Computed values

Formula	Symmetry	Case	measured	Method	Average volume per atom [Å^3/atom]
BaGeSi₃O₉	No. 188	-	-	DFT-PBE	13.3
CdMnS₂	No. 8	-	-	DFT-PBEsol	22.3
HfZr₃	No. 194	biaxially strained by +1.6% in the (0001) plane	-	DFT-PBEsol	22.7
MgGa₂SiO₆	No. 187	-	-	DFT-PBE	10.4
SiGe	No. 160	biaxially strained by +1.6% in the (0001) plane	-	GFN1-xTB (tight binding)	23.6
hafnium titanate (HfTiO₄)	No. 109	biaxially strained by +1.5% in the (001) plane	-	TPSS	11.9
TiGe₃O₈	No. 71	-	-	DFT-r2SCAN	9.6
AgAuTe	Cmcm	-	-	DFT-PBE	27.4
trititanium pentoxide (Ti₃O₅)	No. 12	biaxially strained by -1% in the (100) plane	unstrained Ti3O5 (C2/m): volume = 10.93 Å³/atom (diffraction)	GFN1-xTB (tight binding)	9.8
barium manganite (BaMnO₃)	No. 160	-	BaMnO3 (P63/mmc): volume = 13.54 Å³/atom (diffraction)	DFT-PBEsol	12.5
tetragonal zirconium trialuminide	-	biaxially strained by +1.5% in the (001) plane	unstrained ZrAl3 (I4/mmm): volume = 17.28 Å³/atom (diffraction)	DFT-r2SCAN	17.6
ErScC₄	No. 47	-	-	DFT-PBEsol	9.7
Li₂Co₃SbO₈	No. 166	-	-	PBE+U	10.0
RuSi₂	No. 225	-	-	PW91	15.6
CuHfN2	P3m1	-1.5% uniaxial strain along [0001]	-	DFT (LDA)	11.1
SrGa₂Al₂	No. 12	-	-	DFT-PBEsol	21.4
Sc₄AlN₅	No. 71	-	-	SevenNet-0 (machine-learned potential)	10.9
Fe₅Co₃B₄	No. 8	biaxially strained by -1.6% in the (010) plane	-	DFT (LDA)	8.1
Pb₄SSe₃	No. 25	-	-	vdW-DF2	32.9
HfTiSi₂	No. 11	-	-	MACE-MPA-0 (machine-learned potential)	16.0
PdCo	P3m1	-	-	DFT-PBEsol	12.7
Ir3AgCu4Al8	Cm	-1% biaxial strain in the (100) plane	-	PET-OMAD-S (machine-learned potential)	14.5
Sr₂RuNbO₆	No. 123	-	-	DFT-PBE	13.0
NbSeTe	No. 186	-	-	vdW-DF-cx	24.6